compound, symmetry, system, measured, functional, cell volume per atom [Å³ per atom]
fcc Pt, -, biaxially strained by +2.4% in the (001) plane, unstrained Pt (Fm-3m): volume = 15.08 Å³/atom (diffraction), GFN1-xTB (tight binding), 17.3
B2 MgY, -, "ε_[110] = +0.8%, uniaxial", unstrained MgY (Pm-3m): volume = 27.20 Å³/atom (diffraction), r²SCAN, 27.9
B1 TaC, -, biaxially strained by -0.8% in the (001) plane, unstrained TaC (Fm-3m): volume = 11.04 Å³/atom (diffraction), GGA-PBE, 11.1
AlBAs2, "R3m, No. 160", -, -, PBEsol+D3(BJ), 17.7
BaAlSi, "P-6m2, No. 187", -, -, GGA-PBEsol, 26.9
cubic ZnSe, -, biaxially strained by +1% in the (111) plane, unstrained ZnSe (F-43m): volume = 22.76 Å³/atom (diffraction), AM05, 22.9
2H-AgGaO2, P63/mmc, -, "AgGaO2 (Pna21): volume = 13.59 Å³/atom (293 K, diffraction)", WC, 12.1
YSc2GaN4, Cmmm, -, -, PET-OMAD-S+D3(BJ) (machine-learned potential), 11.2
Au, "Fm-3m, No. 225", pressurized to 6 GPa, Au (Fm-3m) at ambient pressure: volume = 16.96 Å³/atom (diffraction), PET-OMAD-S (machine-learned potential), 16.4
AlSb, F-43m, +1.5% uniaxial strain along [110], unstrained AlSb (F-43m): volume = 28.86 Å³/atom (diffraction), PBE+D3, 29.9
Al2GaN3, I4/mmm, -, -, TPSS, 8.8
rock salt TiC, -, -, volume = 10.13 Å³/atom (diffraction), RPBE, 10.4
Cu, "Fm-3m, No. 225", -, volume = 11.81 Å³/atom (diffraction), RPBE, 12.4
KAg3Br4, "Pm-3m, No. 221", -, -, GGA-PBE, 27.5
LaAl2Ge2, "P-3m1, No. 164", -, volume = 22.43 Å³/atom (diffraction), GGA-PBE, 23.1
MgAg2Cd, "Fm-3m, No. 225", -, volume = 18.29 Å³/atom (diffraction), LDA, 17.0